Calculated properties

[DFT-r2SCAN] Cu3Au-type TiZn3: crystallographic density Dx = 6.95 g cm⁻³, ΔE vs. competing phases = 1 meV/atom, cohesive energy per atom = 2.50 eV atom⁻¹, density of states at the Fermi level = 0.62 per eV per atom
[DFT-r2SCAN] orthorhombic RuIn2 [Fddd, #70]: modulus of rigidity (G) = 54 GPa, Young's modulus = 142 GPa
[a Pourbaix diagram (r²SCAN, with tabulated energies of ions and oxides)] cubic Sc32IrSb31 [Im-3m, #229], pH: 7: Pourbaix decomposition energy at pH 7 and 1.23 V = 6.53 eV atom⁻¹, atomic fraction lost to dissolution or gas evolution at pH 7 and 1.23 V (excluding O and H) = 0.00 %, PBR based on oxygen-containing solid products (pH 7, 1.23 V) = 1.5
[RPBE] B19′ ZrCu martensite, (001) surface (remark: relaxed again into space group Cmcm): DFT-RPBE adsorption energy E_ads of H = -0.65 eV
[DFT-HSE06] YInN2 [Pna21]: E_form = -0.76 eV atom⁻¹
[DFT-r2SCAN] YThPd2 [Pmc21]: atomic volume = 23.4 Å³/atom
[DFT-r2SCAN] Ti3Co20B6 [Fm-3m], (111) surface (remark: on the TiB3 side of (111), with the saddle 0.70 eV below the gas): DFT-r2SCAN reaction barrier for H2O dissociation starting from the free molecule and clean surface = 0.00 eV
[DFT-r2SCAN] rhombohedral ScPt12 [R-3, #148], without spin polarization: E_form = -0.34 eV atom⁻¹
[DFT-HSE06] monoclinic Ba5CdTa36O96 [C2, #5]: calculated band gap with SOC = 3.80 eV
[DFT-r2SCAN] tetragonal TaMo2 [I4/mmm, #139], (112) surface: specific surface energy = 3.35 J/m^2
[DFT-r2SCAN] Gd2MgPtO6 [P21/c]: E_form = -2.72 eV atom⁻¹
[DFT-r2SCAN] tetragonal Ni2Pd [I4/mmm, #139]: maximum magnetic moment on an individual atom = 0.88 Bohr magnetons, saturation magnetization = 0.59 T, abs(P(EF)) = 69 %, energy of the lowest non-ferromagnetic order relative to the ferromagnetic state = 15 meV per magnetic atom